Calculated properties

## Ca2SrS3 (space group P-3m1)
r2SCAN meta-GGA results
volume: 25 Å³/atom

## InTi4C2Se (space group P-6m2)
AM05 results
formation energy: -0.9 eV/atom

## Ge2MnSe4 (space group R-3m), external pressure of 3 GPa
HSE12s results
largest spin moment on one atom: 4.380 μB

## AuLaSe2 (space group C2/m), (001) plane strained biaxially by -3%
r2SCAN+D3(BJ) results
remark: without LO-TO splitting
highest zone-center phonon: 234 cm-1

## MoNbSi4 (space group P4/mmm)
DFT-LDA results
density of states within about 0.2 eV of the Fermi level: 0.238 states/eV per atom

## gamma′-Co3Ta
r2SCAN meta-GGA results
remark: without LO-TO splitting
highest zone-center phonon: 278 cm-1

## AlLa7 (space group Fm-3m)
mBEEF results
formation energy: -0.1 eV/atom

## MgPtPdSn (space group F-43m)
r2SCAN meta-GGA results
resistivity at 300 K: 16 μΩ cm

## Ge2SiC (space group Pmm2), -1.5% biaxial strain in the (001) plane
r2SCAN+D3(BJ)-ATM results
density of states within about 0.2 eV of the Fermi level: 0.210 states/eV per atom
mean Fermi velocity: 9.734 10⁵ m/s

## WAl2 (space group Cmcm)
r2SCAN meta-GGA results
volume: 15 Å³/atom

## TaCs3O2S2 (space group Imm2), external pressure of 1 GPa
DFT (PBEsol) results
remark: without LO-TO splitting
highest zone-center phonon: 844 cm-1

## CdHg2BeS4 (space group Cm)
HSE06 hybrid DFT results
calculated smallest direct gap: 1.560 eV

## TiSi5C6 (space group P3m1)
DFT (PBEsol) results
hole mass (harmonic mean over directions): 0.779 m_e
shear modulus (Hill average): 85.59 GPa
Young's modulus (Hill average): 226.1 GPa
elastic constant C11: 442.3 GPa
elastic constant C12: 112.8 GPa

## HfAg3KSe4 (space group P-43m)
PBEsol+SOC results
hole mass (harmonic mean over directions): 0.629 m_e
shear modulus (Hill average): 3.36 GPa
Young's modulus (Hill average): 9.75 GPa
elastic constant C11: 52.69 GPa
elastic constant C12: 25.77 GPa

## SnBaSeTe (space group Pmm2)
LAK results
electron effective mass: 0.40 m_e

## SnZnAgNaS4 (space group I-4)
mBEEF results
remark: doubtful
hole mass (harmonic mean over directions): 0.750 m_e

## D022 Ni3Nb, +1% [001] uniaxial strain
DFT (PBEsol) results
density of states within about 0.2 eV of the Fermi level: 0.416 states/eV per atom
mean Fermi velocity: 4.033 10⁵ m/s
energy relative to the unstrained cell: 0.817 meV/atom
uniaxial stress, positive in tension: 2.229 GPa

## PdYP (space group P6_3/mmc)
DFT (PBEsol) results
formation energy: -1.3 eV/atom

## NiSi2 (space group Fm-3m), +1% [110] uniaxial strain
optB88-vdW results
lowest optical phonon at the zone centre (negative if imaginary): 278.1 cm⁻¹

## SnZnSb2 (space group I-42d), -3% strain along the [110] axis, no transverse cell relaxation
PET-MAD-S 1.6+D3(BJ) (machine-learned potential) results
lowest optical phonon at the zone centre (negative if imaginary): 52.02 cm⁻¹

## Al2NiPtIr2 (space group P4mm), at the lattice parameters of Co2PtNiAl2
PET-OMat-S (machine-learned potential) results
lowest optical phonon at the zone centre (negative if imaginary): 99.47 cm⁻¹

## Rb2HOBr (space group P21/m), +0.5% uniaxial strain along [001]
rMS-RPBEl results
volume: 31 Å³/atom

## HfSiO4 (space group I41/amd), +1% uniaxial strain along [001]
r2SCAN+rVV10 results
volume: 11 Å³/atom
experiment: unstrained HfSiO4 (I41/amd): volume = 10.73 Å³/atom (diffraction)

## Ga2MgS3Se (space group P1)
HSE06 hybrid DFT results
calculated band gap: 3.5 eV